Q: What does HSEsol give for a chlorine dopant on a bromine site (next to 1 Bi) in cesium bismuth bromide [P-3m1] (1 in 18) (remark: doubtful: the cells may differ in a second way, such as a distortion that only some of them made, so their differences needn't come from the stated change)?
A: The computed widest gap near the Fermi level is 3.300 eV and the computed gap between filled and empty levels is 3.300 eV.
Measurements on undoped Cs3Bi2Br9 (P-3m1) find an optical gap of 2.62 eV (powder, absorption edge).

Q: What does r²SCAN+D4 give for a neutral O vacancy (site 3 of 4) in Mg6CdZnO8 [C2/m] (32-atom cell)?
A: The computed widest gap near the Fermi level is 2.350 eV and the computed gap between filled and empty levels is 2.350 eV.

Q: What does MS-PBEl give for Cl substituting for I in Cs5Br3I2 [C2/m] (1 in 6)?
A: The computed widest gap near the Fermi level is 4.759 eV and the computed gap between filled and empty levels is 4.759 eV.

Task: estimate the B1WC result for MgCdHg₂Te₄ [I-42m].
Answer: computed widest gap near the Fermi level 1.024 eV and computed gap between filled and empty levels 1.024 eV

Task: estimate the GGA-PBEsol result for a neutral carbon-site vacancy in Ga₃SiCN₃ [Pm] (32-atom cell).
Answer: computed widest gap near the Fermi level 1.668 eV and computed gap between filled and empty levels 0.000 eV

Task: estimate the PBEsol+D3(BJ) result for a sulfur dopant on a selenium site (next to 3 Be and 1 Mg) in MgBe₂Se₃ [Cc] (16.7% S).
Answer: computed widest gap near the Fermi level 2.657 eV and computed gap between filled and empty levels 2.657 eV

Q: What does r²SCAN+D3(BJ) give for a neutral S vacancy (site 4 of 4) in Hf2PtS4Se2 [P3m1] (36-atom cell) (remark: doubtful: the moment doesn't fit the electron count, so bands are partly filled on this k-mesh)?
A: The computed widest gap near the Fermi level is 0.289 eV and the computed gap between filled and empty levels is 0.000 eV.

Q: What does HSE06 hybrid DFT give for a neutral cesium-site vacancy in CsAuZnSe₂ [C2/m] (30-atom cell)?
A: The computed widest gap near the Fermi level is 2.814 eV and the computed gap between filled and empty levels is 0.000 eV.

Task: estimate the HSE06 hybrid DFT result for Ca2LaNbO6 [R3].
Answer: computed widest gap near the Fermi level 5.425 eV and computed gap between filled and empty levels 5.425 eV

Q: What does DD-RSH-CAM give for a germanium dopant on a silicon site in wurtzite-derived beryllium silicon nitride (1 in 8)?
A: The computed widest gap near the Fermi level is 7.575 eV and the computed gap between filled and empty levels is 7.575 eV.

Task: estimate the HSE06+D3(BJ) result for PNF₂ [Cmc2₁].
Answer: computed widest gap near the Fermi level 7.616 eV and computed gap between filled and empty levels 7.616 eV

Q: What does HSE06 hybrid DFT give for a tin dopant on a gallium site (site 1 of 2) in AgAuGa₂Se₄ [I-4] (1 in 10)?
A: The computed widest gap near the Fermi level is 0.458 eV and the computed gap between filled and empty levels is 0.000 eV.